α-nickel molybdate; TASK; largest on-site spin moment: 1.678 Bohr magnetons; vs observed: ordered moment 1.45 μB (for Ni, 1.5 K, neutron powder diffraction)